{"formula": "CdMg6O8Zn", "sg": "P4/mmm, No. 123", "case": "under uniaxial strain of +2% in the [001] direction", "xc": "GLLB-SC", "reciprocal of the direction-averaged inverse hole effective mass [m_0]": 0.695}
{"formula": "S2Zr", "sg": "P21/c, No. 14", "case": "+1.6% equibiaxial strain in (010)", "xc": "GFN1-xTB (tight binding)", "computed bandgap [eV]": 0.78, "measured": "unstrained S2Zr (1T, P-3m1): band gap 1.7 eV"}
{"formula": "FNSrZn", "sg": "P4/nmm, No. 129", "xc": "GW (G0W0 from PBE)", "computed bandgap [eV]": 2.34}
{"formula": "CsCl-type AlIr", "xc": "LDA", "VRH shear modulus G [GPa]": 101.4, "Hill Young's modulus EH [GPa]": 269.2, "C11 [GPa]": 343.3, "C12 [GPa]": 219.5, "C44 [GPa]": 141.1, "Poisson's ratio (Voigt–Reuss–Hill average)": 0.328}
{"formula": "Al3Cu2Ir", "sg": "Fmm2, No. 42", "case": "at 1.5 GPa", "xc": "revPBE", "density of states within about 0.2 eV of the Fermi energy [states/eV per atom]": 0.341}
{"formula": "rock-salt TiN", "sg": "Fm-3m", "case": "+1% uniaxial strain along [110], other dimensions held", "xc": "PBEsol", "remark": "without LO-TO splitting", "ω_max(Γ) [1/cm]": 535}
{"formula": "21R-SiC", "sg": "R3m", "case": "+6.75% shear strain between [0001] and [1-100]", "xc": "PET-OMAD-S (machine-learned potential)", "elastic strain energy [meV atom⁻¹]": 22.65, "σ_shear [GPa]": 10.35}
{"formula": "Ga3InO6", "sg": "Cm, No. 8", "case": "at 3 GPa", "xc": "PBEsol", "remark": "doubtful", "reciprocal of the direction-averaged inverse hole effective mass [m_0]": 0.838}